Calculated properties

HSE06 predicts that Ca<sub>3</sub>W<sub>2</sub>N<sub>6</sub> (space group I4/mmm, tetragonal) ((001) plane strained biaxially by -3.6%) has a volume of 12.9 Å³/atom.

PBEsol gives K<sub>2</sub>AlF<sub>6</sub> (space group P-3m1, trigonal) a frequency of the lowest Γ-point optical mode (negative values denote imaginary frequencies) of 36.35 cm^-1.

LAK gives TlCdInCl<sub>6</sub> (space group P312, trigonal) (remark: doubtful: it includes the strain energy of another functional's geometry) an E<sub>f</sub> of -1.50 eV/atom.

MACE-MPA-0 (machine-learned potential) gives BaCo2B2 (space group I4/mmm) an E<sub>f</sub> of -0.23 eV/atom.

r2SCAN+SOC gives C54 titanium digermanide a theoretical bandgap energy of 0.00 eV. When it is measured, the band gap is 0 eV (metallic, no gap).

HSE06+D3(BJ) predicts that AlTe (aluminium monotelluride) (space group R-3m, rhombohedral) (initialized in the C2/m phase) (remark: doubtful: it includes the strain energy of another functional's geometry) has a ΔE relative to R3m of 2.72 meV per atom.

rev-vdW-DF2 predicts that La<sub>4</sub>Pt<sub>2</sub>CuAg<sub>5</sub> (space group Fmm2, orthorhombic) (remark: doubtful: it includes the strain energy of another functional's geometry) has an E<sub>f</sub> of -0.50 eV/atom.

r²SCAN predicts that Ba9Te2Se (space group C2/m) has an E<sub>f</sub> of -0.99 eV/atom.

r²SCAN predicts that BaSrMg<sub>2</sub>Si<sub>2</sub> (space group P4mm, tetragonal) has a density of states N(E) averaged over approximately E<sub>F</sub> ± 0.4 eV of 0.098 states/eV per atom.

PET-OMAD-S (machine-learned potential) gives MgSO4 (space group Cmcm) a polycrystalline shear modulus in the Voigt-Reuss-Hill approximation of 51.88 GPa, an aggregate Young's modulus Y (VRH) of 124.7 GPa, a Poisson's ratio (Voigt–Reuss–Hill average) of 0.202, a longitudinal sound speed in the polycrystalline material of 6.811 km s⁻¹, an isotropic aggregate V<sub>S</sub> of 4.161 km s⁻¹ and a Debye temperature Θ<sub>D</sub> from the average sound velocity of 612.9 K.

LDA predicts that CoPd<sub>3</sub> (space group P4/mmm, tetragonal) ((001) plane strained biaxially by -2%) has a volume of 13.1 Å³/atom.

vdW-DF-cx predicts that Ag<sub>7</sub>Si (space group Fm-3m, cubic) has a volume of 16.7 Å³/atom.

PBEsol gives MnTe (manganese monotelluride) (space group P4<sub>2</sub>/mnm, tetragonal) (remark: not the ground state; without LO-TO splitting) a highest optical phonon frequency at Γ of 199 cm^-1. Measurements on MnTe (F-43m) find a highest zone-centre phonon of 190 cm⁻¹ (film, 17 K, Raman scattering).

HSE06 gives anhydrite (anhydrous calcium sulfate) (-1.6% [100] uniaxial strain) a theoretical bandgap energy of 8.14 eV.

HSE06 predicts that rock-salt cadmium(II) selenide ((110) plane strained biaxially by -1.2%) has a strain energy of 2.527 meV per atom and an average in-plane normal stress (+ tensile, − compressive) of -1.484 GPa.

LDA predicts that In3AlNP3 (space group Cm) (+1.8% shear strain between [001] and [010]) has a strain energy of 0.850 meV per atom and a τ of 0.739 GPa.

PBEsol+DMFT gives TiTaC<sub>2</sub> (space group R3m, rhombohedral) a largest lasting magnetic moment of any d shell in the paramagnetic regime of 0.067 μB, a max. instantaneous d moment of 1.487 μB and a quasiparticle mass enhancement factor m*/m<sub>b</sub> of 1.017.

optB88-vdW predicts that YZrAs<sub>2</sub> (space group R-3m, rhombohedral) has a density of states N(E) averaged over approximately E<sub>F</sub> ± 0.2 eV of 0.447 states/eV per atom and an avg. Fermi velocity v<sub>F</sub> of 5.546 10⁵ m/s.

PBEsol+D3(BJ) predicts that Zn4SSeTe2 (space group P3m1) has an elastic stiffness constant C<sub>13</sub> of 49.65 GPa, an elastic stiffness constant C<sub>33</sub> of 125.9 GPa, an elastic stiffness constant C<sub>44</sub> of 19.87 GPa, a Poisson's ratio (Voigt–Reuss–Hill average) of 0.348, a longitudinal sound speed in the polycrystalline material of 4.280 km s⁻¹ and an isotropic aggregate V<sub>S</sub> of 2.065 km s⁻¹.

MS1 predicts that CsCd<sub>2</sub>BO<sub>3</sub>Cl<sub>2</sub> (space group R32, rhombohedral) has a volume of 27.7 Å³/atom.

r²SCAN predicts that PbSn4S5 (space group R-3m) (remark: without LO-TO splitting) has a highest optical phonon frequency at Γ of 232 cm^-1.

HISS+SOC gives Sr<sub>3</sub>Bi<sub>2</sub>O<sub>8</sub> (space group R-3m, rhombohedral) a theoretical smallest direct gap of 3.916 eV and a direction-averaged hole mass m<sub>h</sub> (harmonic mean) of 1.100 m0.

PBEsol gives HfZrTa<sub>2</sub>Ge<sub>2</sub> (space group I4mm, tetragonal) (+1% [110] uniaxial strain) a frequency of the lowest Γ-point optical mode (negative values denote imaginary frequencies) of 97.14 cm^-1.

HSE06 gives HfTi<sub>4</sub>Mn (space group C2/m, monoclinic) (remark: without LO-TO splitting) a highest optical phonon frequency at Γ of 322 cm^-1.